DFT results

formula & symmetry & case & measured & method & remark & result \\
\hline
tetragonal CuHg2BS4 & I-4 & (100) facet, 5.4 Å thin film & - & HSE12+SOC & - & ionization potential 6.36 eV \\
tetragonal LaTeSe2O & P4/nmm & (100) facet, 6.2 Å thin film & - & DFT (PBEsol) & - & density of states within about 0.2 eV of the Fermi level 0.406 states/eV per atom \\
Hf3Co2Ni4Si6 & C2/m & neutral Si-on-Co antisite, 45-atom cell, from the pure elements & - & DFT (PBEsol) & - & formation energy 1.36 eV \\
tetragonal ZrPdIn2 & P4/mmm & (110) facet, 9.1 Å thin film & - & HISS & - & work function 4.24 eV \\
rhombohedral Sc3Fe2Co7 & R-3m & Os replacing Fe (Os(Fe)), 1 in every 6 substituted & - & DFT (r2SCAN) & doubtful: it includes the strain energy of another functional's geometry & substitution energy 0.54 eV \\
Li4SeO5 & C2/c & Nb substituting for Se, 1 in 4 & - & DFT (r2SCAN) & - & substitution energy -5.67 eV \\
YbZnSn & - & slab model of the (11-20) surface, ~9 Å thick, outermost Sn replaced by Pb & - & DFT (PBEsol) & - & work function 3.85 eV \\
tetragonal HfTi2ZrO & P4/mmm & - & - & MACE-MPA-0 (machine-learned potential) & - & volume 16.2 Å³ per atom \\
monoclinic HgZn4Se3STe & Pm & - & - & DFT (PBEsol) & - & formation energy -0.50 eV per atom \\
monoclinic RbCdBiBr2Cl4 & C2 & - & - & LAK & doubtful: it includes the strain energy of another functional's geometry & formation energy -1.51 eV per atom \\
C54 TiSi2 & Fddd & - & - & optB86b-vdW & - & density of states within about 0.4 eV of the Fermi level 0.367 states/eV per atom \\
monoclinic Mg3Cd3S5Se & Pm & Bi replacing Mg (Bi(Mg)) (site 3 of 3), 1 in every 6 substituted & - & r2SCAN+rVV10 & - & net spin moment of the cell 1 μB; largest spin moment on one atom 0.277 μB \\
Ta10Ga6C & P-31m & neutral O interstitial, 34-atom cell & - & r2SCAN+D3(BJ) & - & density of states within about 0.4 eV of the Fermi level 0.311 states/eV per atom \\
monoclinic Ta3NbC & C2/m & (110) facet, 6.3 Å thin film & - & HSE12s & - & work function 3.50 eV \\
orthorhombic BaMgSi & Pnma & - & BaMgSi (P4/nmm): volume 27.88 Å³/atom (diffraction) & DFT (r2SCAN) & - & volume 27.8 Å³ per atom \\
monoclinic Ge2TeS6 & C2/m & - & - & hybrid DFT (HSE06) & doubtful: it includes the strain energy of another functional's geometry & formation energy -0.04 eV per atom \\
WRh & - & slab model of the (110) surface, around 8 Å thick, {100} surface in the parent cubic setting, substitutional Ir on the outermost Rh sites & - & WC & - & density of states within about 0.2 eV of the Fermi level 0.995 states/eV per atom \\
Fe3Ir & - & slab model of the (100) surface, ~8 Å thick ({0001} of the parent hexagonal lattice), outermost Fe replaced by Co & - & DFT (r2SCAN) & doubtful & work function 5.06 eV \\
tetragonal Ta2WB2 & P4/mbm & (100) facet, 12.1 Å thin film & - & hybrid DFT (HSE06) & doubtful: it includes the strain energy of another functional's geometry & surface energy 4.13 J/m² \\
tetragonal SnPtO4 & I41md & (110) facet, 6.9 Å thin film & - & DFT (r2SCAN) & - & electron affinity 6.52 eV \\
trigonal Mg2NiO3 & P-3m1 & (11-20) facet, 4.5 Å thin film & - & hybrid DFT (HSE06) & doubtful: the run may have ended in a false, metastable or unconverged electronic or spin state & electron affinity 2.65 eV \\
Ti2Ge & I4/mmm & (001) surface, 7.1 Å film & - & DFT-LDA & - & calculated band gap 0.00 eV \\
orthorhombic Sr2Au3AgAl4 & C222 & Ga replacing Al (Ga(Al)) (site 3 of 3), 1 in every 12 substituted & - & r2SCAN+SOC & - & density of states within about 0.4 eV of the Fermi level 0.447 states/eV per atom \\
tetragonal BaAl2S4 & P4/nbm & (100) facet, 15.3 Å thin film & - & DFT (r2SCAN) & - & surface energy 0.28 J/m² \\